DFT results

At the r2SCAN+SOC level, tetragonal LuZr₂N₃ in I4/mmm shows a DOS near EF (about ±0.2 eV) of 0.255 states/eV per atom.

At the r2SCAN-L level, Nb2Cr3Co in R-3m (remark: doubtful: it includes the strain energy of another functional's geometry) shows a ΔHf of 0.0 eV per atom.

At the DFT (PBEsol) level, tetragonal Pd₂PtAl₃ in P4/mmm shows a DOS near EF (about ±0.2 eV) of 0.322 states/eV per atom, a GH of 53.05 GPa, a Hill Young's modulus EH of 144.9 GPa, an elastic modulus C11 of 209.3 GPa, an elastic modulus C12 of 169.6 GPa and an elastic modulus C13 of 161.6 GPa.

According to DFT (r2SCAN), trigonal NiCu₃In₂ in P-3m1 (under biaxial strain of -1.2% in the (10-10) plane) (remark: without LO-TO splitting) has a highest phonon wavenumber at q = 0 (without LO–TO splitting) of 203 cm^-1.

At the PET-MAD-S 1.6 (machine-learned potential) level, orthorhombic CaMgC₄ in Cmmm shows a ΔHf of 0.0 eV per atom.

At the revM06 level, trigonal MgBeZn₄Se₆ in P3m1 shows a calculated lowest direct band-gap energy E_dir of 4.383 eV.

According to vdW-DF-cx, monoclinic InGaB₄N₆ in Cm (remark: doubtful: it includes the strain energy of another functional's geometry) has a ΔHf of -0.8 eV per atom.

At the PBEsol+SOC level, monoclinic MoAu₅ in P2/m shows a total magnetic moment per atom of 0.3 μB/atom.

At the GFN1-xTB (tight binding) level, tetragonal Al₃P₂As in I-4m2 (under biaxial strain of +0.5% in the (001) plane) shows a lowest ω_opt(Γ) (< 0 if imaginary) of 83.12 cm^-1.

At the hybrid DFT (HSE06) level, orthorhombic Au₂GeSSe₂ in Cmc2₁ (remark: doubtful: it relaxed to a cell whose proportions differ from the given one's by over 8%) shows a volume per atom of 30 A^3/atom.

According to MS2, cubic LaYInAl in F-43m has a volume per atom of 27 A^3/atom.

At the DFT (r2SCAN) level, orthorhombic RhAsSe in Pca2₁ shows a theoretical density of 8.014 g/cc, an average nearest-neighbor distance ⟨dNN⟩ of 2.439 Å, a cell length a of 5.966 Å, a unit-cell edge length b of 5.990 Å, a unit-cell edge length c of 5.956 Å and an avg. NN distance at the Se site (4 neighbors) of 2.506 Å. Measurements on RhAsSe (pyrite type, Pa-3) find a density of 8.16 g/cm³ (298 K, X-ray density).

At the hybrid DFT (HSE06) level, trigonal KPtO₆I in P312 (under biaxial strain of +1.5% in the (11-20) plane) shows a calculated lowest direct band-gap energy E_dir of 3.843 eV.

According to PET-OMat-S (machine-learned potential), tetragonal Sr₂GaAuN in P4/mmm has an elastic modulus C44 of 22.92 GPa, a ν (Hill average) of 0.281, a polycrystalline longitudinal elastic wave velocity vl of 3.436 km/s, a polycrystalline shear wave velocity of 1.897 km/s and a Debye temperature from elastic constants of 220.0 K.

According to AM05, infinite-layer SrCuO₂ has a DOS near EF (about ±0.2 eV) of 0.183 states/eV per atom, an average Fermi velocity of 6.600 10⁵ m/s, a ħω_p (directional average) of 4.059 eV, an ωp (basal plane) of 4.964 eV, a bulk resistivity × MFP, directional mean of 20.43 10⁻¹⁶ Ω m² and a ρλ perpendicular to the c-axis of 13.66 10⁻¹⁶ Ω m².

According to optB86b-vdW, trigonal HfV₂C₂N in P3m1 has a calculated bandgap of 0.0 eV.

According to HSE03, SrH2PbO2BrCl in Cm has an average electron effective mass of 0.76 m_0.

At the DFT (r2SCAN) level, CdInAsS in R3m (+1.5% uniaxial strain along [0001]) shows a volume per atom of 27 A^3/atom.

According to PET-MAD-S 1.6 (machine-learned potential), monoclinic Rb₂GeF₂Cl₄ in C2/m has a lowest ω_opt(Γ) (< 0 if imaginary) of -29.20 cm^-1.

At the hybrid DFT (HSE06) level, monoclinic Mg₄ZnCdSe₆ in C2/m (remark: without LO-TO splitting) shows a highest phonon wavenumber at q = 0 (without LO–TO splitting) of 322 cm^-1.

According to LDA (VWN), tetragonal Hf₂PdAg in P4/mmm (remark: doubtful) has a DOS near EF (about ±0.2 eV) of 1.022 states/eV per atom and an average Fermi velocity of 3.388 10⁵ m/s.

At the TM level, rhombohedral Sc₆TaO₁₂ in R-3 (remark: doubtful: the average over energy may be far from the value at the Fermi level itself, and can even change the other way) shows a DOS near EF (about ±0.4 eV) of 0.591 states/eV per atom.

At the DFT (r2SCAN) level, RbCdClBr2 in P21/m (-1.5% biaxial strain in the (001) plane) shows a cell length a of 8.542 Å, a unit-cell edge length b of 4.201 Å, a unit-cell edge length c of 9.095 Å, a theoretical density of 4.062 g/cc, an average nearest-neighbor distance ⟨dNN⟩ of 2.765 Å and a distance from bromine to the closest atom in its first coordination shell of 2.780 Å.

At the DFT (PBEsol) level, tetragonal Cs₂ZnGeTe₄ in I-42m shows a volume per atom of 36 A^3/atom.

According to DFT (PBEsol), rhombohedral AgInSe₂ in R3m has a volume per atom of 27 A^3/atom. Experiment gives AgInSe2 (I-42d) a volume of 27.00 Å³/atom (diffraction).

At the PET-MAD-S 1.6 (machine-learned potential) level, cubic ScZrMo₄ in F-43m shows a GH of 63.14 GPa, a Hill Young's modulus EH of 164.9 GPa, an elastic modulus C11 of 223.0 GPa, an elastic modulus C12 of 100.8 GPa, an elastic modulus C44 of 64.53 GPa and a ν (Hill average) of 0.306.

According to hybrid DFT (HSE06), triclinic Na₂YAgI₂Br₄ in P1 has a calculated bandgap of 4.3 eV.

At the hybrid DFT (HSE06) level, cubic Fr₂RbBiH₆ in Fm-3m shows a theoretical density of 4.977 g/cc, an average nearest-neighbor distance ⟨dNN⟩ of 2.509 Å, a cell length a of 9.987 Å and a mean nearest-neighbour distance of H of 2.168 Å.

At the MACE-MPA-0 (machine-learned potential) level, orthorhombic Ru₄NiPdAl₄ in Amm2 (remark: without LO-TO splitting) shows a highest phonon wavenumber at q = 0 (without LO–TO splitting) of 306 cm^-1.

According to PBEsol+DMFT, rhombohedral CrSiTe₃ in R-3 (+0.8% uniaxial deformation along [1-100]) has a long-time d-shell moment in the paramagnet (maximum over sites) of 3.458 Bohr magnetons and a max. d-shell μ_inst of 3.651 Bohr magnetons.

At the DFT (PBEsol) level, hexagonal MgMoN₂ in P6₃/mmc (uniaxial strain ∥ [0001]: +2%, transverse dimensions constant) shows an εs of 16.

According to HSE06+D3, monoclinic HfZrS₂Se₂ in Cm has a distance from sulfur to the closest atom in its first coordination shell of 2.526 Å and a maximum first-shell S–neighbour separation r_max of 2.555 Å.